Calculated properties

As measured, unstrained O5Ta2 (Pmmm) has a volume of 12.73 Å³/atom (diffraction). We ran DFT (r2SCAN) on B-O5Ta2 (biaxial ε_∥ = -1.5%, (001) plane) and found that its volume per atom is 11.8 Å³/atom. We ran r²SCAN-L on S4TaZr (space group Cm, monoclinic) (remark: doubtful: it includes the strain energy of another functional's geometry) and found that its E_form is -1.32 eV atom⁻¹. When CdMgS3Zn (space group R3m, rhombohedral) is calculated with DFT (r2SCAN), the lowest q = 0 optical phonon frequency ν_opt (minus sign if imaginary) is 45.00 cm^-1. When Bi2MgO6 (space group C2/m, monoclinic) is calculated with DFT (PBEsol), the lowest q = 0 optical phonon frequency ν_opt (minus sign if imaginary) is -103.3 cm^-1. We ran M05-2X on Al2CuSbSe2 (space group I-4m2, tetragonal) and found that its calculated band gap E_g is 3.47 eV. When C2N4Si (space group Pn-3m, cubic) (at p = 4 GPa) is calculated with TPSSh, the volume per atom is 20.3 Å³/atom. In the lab, Cu2GaSr (R-3m) shows a volume of 20.96 Å³/atom (diffraction). We ran DFT (LDA) on Cu2GaSr (space group C2/m, monoclinic) and found that its volume per atom is 19.5 Å³/atom. We ran DFT (PBEsol) on LiO4RbW (space group I-4, tetragonal) and found that its modulus of rigidity (Hill average) is 10.79 GPa, its VRH-averaged elastic modulus E is 27.62 GPa, its C11 is 49.55 GPa, its C12 is 13.41 GPa and its C13 is 13.04 GPa. We ran DFT (r2SCAN) on LiSr4B3N6 (space group Im-3m) (remark: without LO-TO splitting) and found that its maximum zone-center phonon frequency (no LO-TO splitting) is 1700 cm^-1. We ran WC on Ag3Cu3La4Pt2 (space group Fmm2, orthorhombic) (remark: doubtful: it includes the strain energy of another functional's geometry) and found that its energy of mixing ΔE_mix (reference states: La2PtCu3 and La2PtAg3, both in space group Pmm2) is 20.70 meV per atom. When AlCuNiTi (space group F-43m, cubic) is calculated with hybrid DFT (HSE06), the near-Fermi-level density of states (DOS, window half-width ≈ 0.2 eV) is 0.324 states/eV per atom, the ⟨v_F⟩ is 4.343 10⁵ m/s, the modulus of rigidity (Hill average) is 71.59 GPa, the VRH-averaged elastic modulus E is 186.9 GPa, the C11 is 211.8 GPa and the C12 is 134.5 GPa. When FORu (space group P3m1, trigonal) is calculated with DFT (PBEsol), the net spin moment is 0.27 μ_B/atom.